First-principles data

| formula | space group | system | measured | functional | calculated band gap [eV] |
|---|---|---|---|---|---|
| In₂NP | R3m | - | - | HSE03 | 0.00 |
| PbSn₄SeTe₄ | I4mm | - | - | DFT (PBEsol) | 0.00 |
| Ba₂AlTaO₆ (barium aluminum tantalate) | Fm3̄m | - | - | SCAN+rVV10 | 4.07 |
| HfZr₂VN₄ | P6̄m2 | - | - | DFT (PBEsol) | 0.00 |
| V₂TiMoSi₄ | Pmm2 | - | - | AM05 | 0.00 |
| Pt3Rh | P-6m2 | - | - | HSEsol | 0.00 |
| SrZrN2 | R-3m | +3.6% biaxial strain in the (0001) plane, other dimensions held | - | GLLB-SC | 1.91 |
| SbAlNP | P222₁ | - | - | hybrid DFT (HSE06) | 0.00 |
| BaAu₂Al₃ | P6/mmm | - | - | hybrid DFT (HSE06) | 0.00 |
| Mo₃WO₁₂ | P1 | - | - | hybrid DFT (HSE06) | 2.85 |
| CaFeOSe | P2₁ | - | CaFeOSe (Pnma): optical gap = 1.83 eV (taking the gap as indirect, at room temperature, by optical absorption, on a single crystal) | hybrid DFT (HSE06) | 2.89 |
| Li₄AgI₅ | R3m | - | - | PBE0-1/3 | 5.01 |
| CsRbGeBr₄ | I4mm | +2% biaxial strain in the (110) plane | - | hybrid DFT (HSE06) | 1.71 |
| Au₂ZnSnS₄ | I4̄2m | - | - | DFT (PBEsol) | 0.00 |
| RuNiGaMg | Pmmm | - | - | WC | 0.00 |
| Ag₂InGaTe₄ | I4̄ | at 8 GPa | AgGa0.5In0.5Te2 (alloy, I-42d): band gap = 1.14 eV (film, optical absorption) | DFT (r2SCAN) | 1.10 |
| TaNbCo₄B₄ | Cmmm | - | - | hybrid DFT (HSE06) | 0.00 |
| Hf2CN | I41/amd | - | - | DFT (PBEsol) | 0.00 |
| Sc₄In₃N₇ | R3m | - | - | HISS | 2.43 |
| Zr5Al | Cmmm | - | - | MS-PBEl | 0.00 |
| Hg₅S₃Te₂ | Imm2 | - | - | DFT (PBEsol) | 0.00 |
| Zr₂VN₃ | C2/m | - | - | HISS | 0.00 |
| Ge3C | R-3m | +2.4% biaxial strain in the (0001) plane, other dimensions held | - | hybrid DFT (HSE06) | 0.00 |
| Sr₂CaMg₃ | P4/mmm | - | - | hybrid DFT (HSE06) | 0.00 |